With LAK, we obtain for HfZrVRe3 in P63mc (-1.5% biaxial strain in the (0001) plane) a density of states within about 0.4 eV of the Fermi level of 0.628 states/eV per atom.
Calculations on cubic Pb<sub>2</sub>Bi<sub>2</sub>O<sub>7</sub> in Fd-3m with MACE-MPA-0 (machine-learned potential) yield a bulk modulus of 101 GPa.
With DFT (LDA), we obtain for orthorhombic SnO (stannous oxide) in Cmce a hole mass (harmonic mean over directions) of 0.762 m_e.
With optB88-vdW, we obtain for rhombohedral BaMnO<sub>3</sub> (barium manganite) in R3m (under biaxial strain of +1.5% in the (0001) plane) a net magnetic moment of 0.2 μB/atom.
With rSCAN, we obtain for cubic Mn<sub>2</sub>LiTe<sub>4</sub> in Fd-3m a density of states within about 0.4 eV of the Fermi level of 0.371 states/eV per atom, a spin polarisation near the Fermi level of 89.66 % and a largest spin moment on one atom of 3.743 μB.
Calculations on hexagonal YLaH<sub>6</sub>O<sub>6</sub> in P-6 with MS2 yield a mean electron effective mass of 0.58 m_e.
With HSEsol, we obtain for monoclinic ordered SnS<sub>0.25</sub>Se<sub>0.75</sub> in Pm (+2% uniaxial strain parallel to [001]) a calculated band gap of 1.1 eV. Measurements on unstrained SnS0.25Se0.75 (alloy, Pnma) find a band gap of 0.94 eV (300 K).
With PET-OMat-S+D3(BJ) (machine-learned potential), we obtain for CdHg3Cl8 in P-42m (remark: without LO-TO splitting) a highest zone-center phonon frequency of 268 cm-1.
With DFT (LDA), we obtain for rhombohedral AlGa<sub>2</sub>ScO<sub>6</sub> in R3 a hole mass (harmonic mean over directions) of 2.159 m_e.
With DFT-PBE, we obtain for monoclinic Ni<sub>4</sub>Co<sub>2</sub>FeMn in C2/m (-2.4% uniaxial strain parallel to [001]) a net magnetic moment of 1.3 μB/atom.
With PET-OMAD-S (machine-learned potential), we obtain for trigonal ordered In<sub>2.5</sub>Al<sub>0.5</sub>NSb<sub>2</sub> in P3m1 a formation energy of 0.2 eV/atom.
Calculations on tetragonal CoMnLi<sub>2</sub>P<sub>2</sub> in P-4m2 (under biaxial strain of -0.5% in the (001) plane) with DFT-PBEsol yield a calculated band gap of 0.0 eV.
With DFT-PBEsol, we obtain for an ultrathin sheet of GeSc<sub>2</sub>Te<sub>4</sub> a hole mass (harmonic mean over directions) of 0.258 m_e and a mean in-plane Young's modulus of the sheet of 87.70 N/m.
With PET-MAD-S 1.6 (machine-learned potential), we obtain for orthorhombic ordered Hf<sub>0.5</sub>Zr<sub>0.25</sub>Ti<sub>0.25</sub>N in Pmm2 (under biaxial strain of +2% in the (001) plane) a volume of 12 Å³/atom.
With DFT-PBEsol, we obtain for A15 V<sub>3</sub>As (under biaxial strain of +0.5% in the (110) plane) a lowest optical phonon at the zone centre (negative if imaginary) of 150.0 cm⁻¹.
With DFT-PBE, we obtain for tetragonal Ti<sub>2</sub>ZrN<sub>3</sub> in I4/mmm a volume of 11 Å³/atom.
Calculations on AlB2-type holmium diboride (under biaxial strain of -2% in the (0001) plane) with DFT-PBE yield a net magnetic moment of 1.2 μB/atom. Experimentally, unstrained HoB2 (P6/mmm) has a saturation moment per atom of 3.003 μB (single crystal, 2 K, SQUID magnetization at 5 T along the easy axis).
With DFT-PBE, we obtain for an ultrathin sheet of ordered W<sub>0.5</sub>Mo<sub>0.5</sub>S<sub>2</sub> (strained -0.75% along both in-plane axes) a calculated band gap of 1.8 eV.
Calculations on B2 ruthenium aluminide in Pm-3m (-4.5% uniaxial strain parallel to [001]) with DFT-r2SCAN (remark: without LO-TO splitting) yield a highest zone-center phonon frequency of 338 cm-1.
With DFT-PBE, we obtain for tetragonal ordered Ge<sub>0.2</sub>Si<sub>0.8</sub>C in I-4m2 a transverse speed of sound in a polycrystal of 6.877 km/s and an elastic Debye temperature of 1018 K.
With PET-OMat-S (machine-learned potential), we obtain for monoclinic PtTiSe<sub>4</sub> in P2/m (remark: doubtful: it includes the strain energy of another functional's geometry) a formation energy of -0.7 eV/atom.
Calculations on rhombohedral ordered PbS<sub>0.8</sub>Se<sub>0.2</sub> in R-3m with DFT-PBE yield a volume of 28 Å³/atom.
Calculations on trigonal ordered Si<sub>0.5</sub>Ge<sub>0.5</sub> in P3m1 (+2.25% [1-100]/[0001] shear strain) with GW (G0W0@PBE) (remark: doubtful: the k-points may have missed a band edge, or a crossing of bands) yield a calculated band gap of 0.7 eV. As measured, Si0.5Ge0.5 (alloy, amorphous) has an optical gap of 1.45 eV (film, hydrogenated a-Si,Ge:H, about 50 at.% Ge, glow discharge, Tauc plot).
Calculations on orthorhombic SiPCl in Ima2 (under 1 GPa pressure) with PBE+D3(BJ) yield a volume of 23 Å³/atom.